CdSeTe$_{2}$Zn$_{2}$ (#8) by Stillinger-Weber (force field) → incompressibility 58 GPa
Ga$_{2}$NiRu (#123), applied [100]–[001] shear of +4.5% by DFT-LDA → average distance from each atom to its closest neighbor 2.474 Å, minimum first-shell distance around Ni 2.460 Å, first-shell Ni bond distance (max.) 2.972 Å
GeSe, ultrathin sheet, under an in-plane biaxial strain of +1% by DFT (PBEsol) → conduction band minimum below the vacuum level 3.5 eV
As$_{2}$InTi (#156) by HSE03 → magnetization M 0.2 μB/atom
Br$_{4}$F$_{2}$Mg$_{3}$ (#139), ε$_{biax}$ = +2.4% in the (001) plane by HSE06@PBE → computed electronic band gap 4.4 eV
BGaP$_{2}$ (#160) by HSE06@PBE → computed E$_{g}$ (direct) 2.086 eV
HfNb2WN2 (P4mm) by PW91 → volume per atom 14 Å³ per atom
AlIn$_{2}$O$_{6}$Sc (#8), biaxially strained by +2% in the (010) plane, cell otherwise fixed by DFT-LDA → computed electronic band gap 2.2 eV
ordered W$_{0.5}$Mo$_{0.5}$C (#25), -0.8% [010] uniaxial strain by r2SCAN meta-GGA → first-shell W bond distance (max.) 2.193 Å, average lateral strain 0.178 %
HgS$_{3}$Zn$_{2}$ (#156), ε$_{biax}$ = -1% in the (0001) plane by DFT (PBEsol) → direction-averaged hole mass m$_{h}$ (harmonic mean) 0.284 m_0, energy relative to the unstrained structure 1.746 meV per atom, mean in-plane stress (negative in compression) -1.202 GPa
CdSe$_{4}$Y$_{2}$ (#156), at 0.5 GPa by SevenNet-0 (machine-learned potential) → volume per atom 34 Å³ per atom
Al$_{7}$Te$_{10}$ (#155), ε$_{biax}$ = -0.5% in the (10$\bar{1}$0) plane by HSE06@PBE (remark: doubtful: the k-points may have missed a band edge, or a crossing of bands) → computed electronic band gap 2.2 eV
PtSe$_{4}$Zr (#164) by PBE+D3(BJ) → average DOS within approximately ±0.2 eV of the Fermi level 0.175 states/eV per atom, direction-averaged Drude plasma frequency 1.566 eV, in-plane Drude plasma frequency 1.655 eV, ħω_p,c 1.373 eV, direction-averaged ρλ 67.64 10⁻¹⁶ Ω m², basal-plane resistivity scaling figure of merit (ρ$_{0λ}$) 57.29 10⁻¹⁶ Ω m²
LaFe3Si2 (P6/mmm), -1.2% biaxial strain in the (0001) plane by DFT (PBE) → strain perpendicular to the (0001) plane 0.958 %
AgIO$_{3}$ (#173) by HSE06@PBE → computed electronic band gap 3.5 eV [measured: AgIO3 (Pca21): band gap = 3.4 eV (approximate value)]
CdHgSe$_{3}$Zn (#156) by WC → computed electronic band gap 0.0 eV
ordered Ga$_{0.5}$In$_{0.5}$YN$_{2}$ (#123) by PET-MAD-S 1.6 (machine-learned potential) → elastic constant C$_{44}$ 106.3 GPa
In5AlP6 (Cm), +3% uniaxial strain along [001] by r2SCAN meta-GGA → a 13.63 Å, unit-cell parameter b 4.079 Å, unit-cell parameter c 12.02 Å, calculated density 4.357 g/cm^3, average distance from each atom to its closest neighbor 2.497 Å, minimum first-shell distance around Al 2.383 Å
Br$_{2}$Sn (#62), ε$_{biax}$ = -3.6% in the (001) plane by rev-vdW-DF2 → CBM effective mass 0.82 m_0
ordered Mg$_{0.25}$Cd$_{0.5}$Zn$_{0.25}$S (#156), +1.6% [11$\bar{2}$0] uniaxial strain by DFT-LDA → direction-averaged hole mass m$_{h}$ (harmonic mean) 0.449 m_0
Pb2Si3 (Cm) by PET-MAD-S 1.6 (machine-learned potential) → E$_{f}$ 0.4 eV atom⁻¹
O$_{6}$PbSr$_{2}$Ti (#123) by WC (remark: doubtful: it includes the strain energy of another functional's geometry) → energy relative to the P4mm phase 19.38 meV per atom
Al$_{3}$C$_{5}$Ti$_{3}$ (#194) by DFT (PBEsol) → volume per atom 11 Å³ per atom
Si2CN4 (Aea2) by BLYP → computed electronic band gap 4.5 eV
OTe$_{8}$ (#5) by DFT (PBEsol) → computed electronic band gap 0.3 eV
Co$_{2}$W (#164), in the unit cell of WMo$_{2}$ by DFT-LDA → average distance from each atom to its closest neighbor 2.643 Å, average distance from the Co site to its 8 nearest neighbors 2.736 Å
monoclinic CNa$_{2}$O$_{3}$, +3% [001] uniaxial strain by DFT (PBEsol) → minimum optical phonon frequency ω$_{min}$ at the Γ point (imaginary modes negative) -73.04 cm-1, one-third of the trace of the high-frequency dielectric tensor 2.361, directionally averaged long-wavelength refractive index 1.536 [measured: unstrained CNa2O3 (C2/m): refractive index = 1.535 (powder)]
HfN$_{2}$W (#187) by optB88-vdW → minimum optical phonon frequency ω$_{min}$ at the Γ point (imaginary modes negative) 95.81 cm-1
GeSi5 (Pmma) by DFT (PBE) → a 11.72 Å, unit-cell parameter b 3.904 Å, unit-cell parameter c 5.513 Å, calculated density 2.805 g/cm^3, average distance from each atom to its closest neighbor 2.377 Å, minimum first-shell distance around Ge 2.416 Å
O$_{5}$Ta$_{2}$ (#59) by r2SCAN meta-GGA → volume per atom 14 Å³ per atom [measured: O5Ta2 (Pmmm): volume = 12.73 Å³/atom (diffraction)]
Sn4GeSi3 (Pmm2) by LAK (remark: doubtful: it includes the strain energy of another functional's geometry) → E$_{f}$ 0.2 eV atom⁻¹
InO$_{3}$Sc (#8) by optB88-vdW → computed E$_{g}$ (direct) 2.577 eV